Compound  Space group  System  Theory  Remark  Result  observed
chalcopyrite ZnGeAs2  I-42d  temperature: 300  Boltzmann equation in the hybrid HSE06  -  Tr(κph)/3 at 300 K at the HSE06 level 19.4 W/(m K); smallest eigenvalue of κ_lat (HSE06, phonon BTE, T = 300 K) 19.02 W/(m K); HSE06 Boltzmann-transport lattice thermal conductivity anisotropy (highest/lowest direction) at 300 K 1.05; mean relative phonon linewidth at 300 K (BTE, HSE06) 0.68 %; coherence (tunnelling) conductivity normalised to total κL at 300 K (HSE06 + BTE) 1.25 %  thermal conductivity = 0.114 W/(cm K) (chalcopyrite)
ReAl2Si  P4_2/mnm  temperature: 300  Boltzmann equation in the hybrid HSE06  -  Tr(κph)/3 at 300 K at the HSE06 level 14.4 W/(m K); smallest eigenvalue of κ_lat (HSE06, phonon BTE, T = 300 K) 12.32 W/(m K); HSE06 Boltzmann-transport lattice thermal conductivity anisotropy (highest/lowest direction) at 300 K 1.25; mean relative phonon linewidth at 300 K (BTE, HSE06) 0.74 %; coherence (tunnelling) conductivity normalised to total κL at 300 K (HSE06 + BTE) 1.51 %  -
RbVTeO6  Ima2  temperature: 300  Boltzmann equation in the hybrid HSE06  -  Tr(κph)/3 at 300 K at the HSE06 level 2 W/(m K); smallest eigenvalue of κ_lat (HSE06, phonon BTE, T = 300 K) 1.49 W/(m K); HSE06 Boltzmann-transport lattice thermal conductivity anisotropy (highest/lowest direction) at 300 K 1.75; mode-averaged phonon linewidth normalized by frequency at 300 K with the HSE06 hybrid functional 3.4 %; coherence (tunnelling) conductivity normalised to total κL at 300 K (HSE06 + BTE) 26.08 %  -
CsRbBi2  P2_1  temperature: 300  Boltzmann equation in the hybrid HSE06  -  Tr(κph)/3 at 300 K at the HSE06 level 0.20 W/(m K); smallest eigenvalue of κ_lat (HSE06, phonon BTE, T = 300 K) 0.14 W/(m K); HSE06 Boltzmann-transport lattice thermal conductivity anisotropy (highest/lowest direction) at 300 K 2.27; mean relative phonon linewidth at 300 K (BTE, HSE06) 5.74 %; coherence (tunnelling) conductivity normalised to total κL at 300 K (HSE06 + BTE) 32.33 %  -
HfSiO4  I41/amd  temperature: 300  Boltzmann equation in the hybrid HSE06  -  Tr(κph)/3 at 300 K at the HSE06 level 19.4 W/(m K); smallest eigenvalue of κ_lat (HSE06, phonon BTE, T = 300 K) 18.26 W/(m K); HSE06 Boltzmann-transport lattice thermal conductivity anisotropy (highest/lowest direction) at 300 K 1.19; mean relative phonon linewidth at 300 K (BTE, HSE06) 1.00 %; coherence (tunnelling) conductivity normalised to total κL at 300 K (HSE06 + BTE) 1.76 %  thermal conductivity = 13.3 W/(m K) (polycrystal, 97.6% dense, 303 K, laser flash and hot disk)
GaCrF6  P312  temperature: 300  Boltzmann equation in the hybrid HSE06  without scattering by spins  Tr(κph)/3 at 300 K at the HSE06 level 13.8 W/(m K); smallest eigenvalue of κ_lat (HSE06, phonon BTE, T = 300 K) 11.65 W/(m K); HSE06 Boltzmann-transport lattice thermal conductivity anisotropy (highest/lowest direction) at 300 K 1.56  -
ZrSn2O6  Cmmm  temperature: 300  Boltzmann equation in the hybrid HSE06  -  Tr(κph)/3 at 300 K at the HSE06 level 26.4 W/(m K); smallest eigenvalue of κ_lat (HSE06, phonon BTE, T = 300 K) 21.04 W/(m K); HSE06 Boltzmann-transport lattice thermal conductivity anisotropy (highest/lowest direction) at 300 K 1.71; mean relative phonon linewidth at 300 K (BTE, HSE06) 1.10 %; coherence (tunnelling) conductivity normalised to total κL at 300 K (HSE06 + BTE) 3.00 %  -
CsCuPTe2Se  P2_1/c  temperature: 300  Boltzmann equation in the hybrid HSE06  -  Tr(κph)/3 at 300 K at the HSE06 level 0.27 W/(m K); smallest eigenvalue of κ_lat (HSE06, phonon BTE, T = 300 K) 0.16 W/(m K); HSE06 Boltzmann-transport lattice thermal conductivity anisotropy (highest/lowest direction) at 300 K 2.44; mean relative phonon linewidth at 300 K (BTE, HSE06) 5.20 %; coherence (tunnelling) conductivity normalised to total κL at 300 K (HSE06 + BTE) 35.00 %  -
PrVO4  P21/c  temperature: 300  Boltzmann equation in the hybrid HSE06  -  Tr(κph)/3 at 300 K at the HSE06 level 2.1 W/(m K); smallest eigenvalue of κ_lat (HSE06, phonon BTE, T = 300 K) 1.85 W/(m K); HSE06 Boltzmann-transport lattice thermal conductivity anisotropy (highest/lowest direction) at 300 K 1.23; mode-averaged phonon linewidth normalized by frequency at 300 K with the HSE06 hybrid functional 3.2 %; coherence (tunnelling) conductivity normalised to total κL at 300 K (HSE06 + BTE) 20.84 %  -
γ-nickel(II) orthosilicate  -  temperature: 300  Boltzmann equation in the hybrid HSE06  without scattering by spins  Tr(κph)/3 at 300 K at the HSE06 level 26.0 W/(m K); smallest eigenvalue of κ_lat (HSE06, phonon BTE, T = 300 K) 25.95 W/(m K); HSE06 Boltzmann-transport lattice thermal conductivity anisotropy (highest/lowest direction) at 300 K 1.00  -
MgZnO2  P-4m2  temperature: 300  Boltzmann equation in the hybrid HSE06  -  Tr(κph)/3 at 300 K at the HSE06 level 44.1 W/(m K); smallest eigenvalue of κ_lat (HSE06, phonon BTE, T = 300 K) 35.15 W/(m K); HSE06 Boltzmann-transport lattice thermal conductivity anisotropy (highest/lowest direction) at 300 K 1.38; mean relative phonon linewidth at 300 K (BTE, HSE06) 0.82 %; coherence (tunnelling) conductivity normalised to total κL at 300 K (HSE06 + BTE) 0.31 %  -
ScTa3O6  P6_322  temperature: 300  Boltzmann equation in the hybrid HSE06  -  Tr(κph)/3 at 300 K at the HSE06 level 34.5 W/(m K); smallest eigenvalue of κ_lat (HSE06, phonon BTE, T = 300 K) 9.03 W/(m K); HSE06 Boltzmann-transport lattice thermal conductivity anisotropy (highest/lowest direction) at 300 K 5.24; mean relative phonon linewidth at 300 K (BTE, HSE06) 0.67 %; coherence (tunnelling) conductivity normalised to total κL at 300 K (HSE06 + BTE) 1.03 %  -